Calculated properties

NaSrAlTiO5 (C2) / DFT (r2SCAN) / mean atomic volume 12.2 Å3/atom
sulvanite Cu3VS4 (P-43m) / r²SCANh / mean atomic volume 19.6 Å3/atom; vs observed: volume 19.59 Å³/atom (diffraction)